DFT results

## Ta4Cr in I4/m, (100) surface, 3.6 Å film
r2SCAN meta-GGA results
work function: 4.00 eV

## BaLaNO in No. 29, (100) face, 7.4 Å thick film
HSE06 hybrid DFT results
electron affinity: 1.06 eV

## In4SSe3, two-dimensional crystal
HSEsol+SOC results
theoretical widest gap near the Fermi level: 2.247 eV
theoretical gap between filled and empty levels: 2.247 eV

## CdSn5Se6 in C2/m, (010) surface, 12.5 Å film
r2SCAN meta-GGA results
ionization energy: 4.74 eV

## SSe2Zn3 in No. 8
DFT-LDA results
theoretical widest gap near the Fermi level: 1.217 eV
theoretical gap between filled and empty levels: 1.217 eV

## barium molybdenum selenide BaMo3Se3 in No. 176, (10-10) face, 7.7 Å thick film
DFT (PBEsol) results
work function: 2.62 eV

## gallium aluminum antimonide GaAl7Sb8 in No. 156, titanium-for-aluminum substitution (Ti_Al) (site 3 of 7), sublattice concentration 1/21
r2SCAN meta-GGA results
lattice constant a: 4.356 Å
lattice constant c: 28.73 Å
mean distance from the doped site to its 4 nearest neighbours: 2.723 Å
change in volume per atom: 0.464 %

## BiCY3 in No. 127
DFT (PBEsol) results
density of states within about 0.2 eV of the Fermi level: 0.617 states/eV per atom

## rubidium sodium arsenide Rb2NaAs in No. 194, (11-20) face, 10.8 Å thick film
r2SCAN meta-GGA results
ionization energy: 2.58 eV

## Rh2Co4Pt intermetallic in No. 160, (11-20) face, 6.5 Å thick film
r2SCAN meta-GGA results
density of states within about 0.2 eV of the Fermi level: 0.875 states/eV per atom
spin polarisation near the Fermi level: -53.01 %
largest spin moment on one atom: 2.173 μB

## cobalt germanide Co7Ge3 in No. 12, (100) face, 12.0 Å thick film
HSE06 hybrid DFT results
density of states within about 0.2 eV of the Fermi level: 0.233 states/eV per atom
spin polarisation near the Fermi level: 0.02 %
largest spin moment on one atom: 2.099 μB

## lithium arsenide Li3As in No. 194
r2SCAN meta-GGA results
volume: 16.1 Å³/atom
measured: volume 16.27 Å³/atom (diffraction)

## MnZnGa2 intermetallic in No. 123, copper-for-zinc substitution (Cu_Zn), sublattice concentration 1/8
r²SCAN+rVV10 results
substitution energy: -0.21 eV

## calcium-intercalated graphite (C6Ca), (10-10) face, 6.2 Å thick film
HSEsol results
remark: doubtful
density of states within about 0.2 eV of the Fermi level: 0.171 states/eV per atom

## Ge2SeTe in No. 160, arsenic-for-tellurium substitution (As_Te), sublattice concentration 1/7
HSE06 hybrid DFT results
theoretical widest gap near the Fermi level: 0.532 eV
theoretical gap between filled and empty levels: 0.000 eV

## cesium rhodium oxide Cs4RhO4 in No. 12
HSE06 hybrid DFT results
mean distance from Cs to its 4 nearest neighbours: 2.987 Å